{"formula": "NTi2Zn", "sg": "P6_3/mmc", "case": "+2.4% [1-100] uniaxial strain, lateral dimensions fixed", "xc": "HSE06", "calculated band gap [eV]": 0.00}
{"formula": "ZnPb5Se6", "sg": "C2/m", "xc": "PBEsol", "remark": "without LO-TO splitting", "highest-frequency Γ mode without LO–TO splitting [1/cm]": 156}
{"formula": "O3PbTi", "sg": "P2_1/m", "case": "under biaxial strain of +3% in the (100) plane, other dimensions fixed", "xc": "r²SCAN", "lowest optical phonon frequency at Γ (imaginary shown as negative) [1/cm]": 37.44, "one-third of the trace of the high-frequency dielectric tensor": 4.797, "n_∞ (orientational average)": 2.190, "observed": "unstrained O3PbTi (P4mm): electronic permittivity 7 (300 K), refractive index 2.668 (ceramic, at 633 nm, 300 K, ellipsometry)"}
{"formula": "GeHf", "sg": "Pnma", "xc": "PET-MAD-S 1.6 (machine-learned potential)", "volume per atom [A^3/atom]": 18.1}
{"formula": "Al5AsP3Sb", "sg": "R3m", "xc": "r²SCAN", "effective mass of electrons [m_0]": 0.34}
{"formula": "Co2MoTi", "sg": "Cmmm", "xc": "WC", "electronic DOS in a window of about ±0.2 eV centered on the Fermi energy [states/eV per atom]": 1.079, "average v_F [10⁵ m/s]": 3.353}
{"formula": "Se2SnSr", "sg": "R-3m", "xc": "BEEF-vdW", "C13 [GPa]": 30.59, "C33 [GPa]": 66.61, "C44 [GPa]": 33.89, "Poisson's ratio (Voigt–Reuss–Hill average)": 0.252, "v_L (polycrystal) [km/s]": 3.894, "v_t (polycrystal) [km/s]": 2.243}
{"formula": "TbNbSi", "sg": "P4/nmm", "xc": "PBEsol", "lowest optical phonon frequency at Γ (imaginary shown as negative) [1/cm]": 94.78}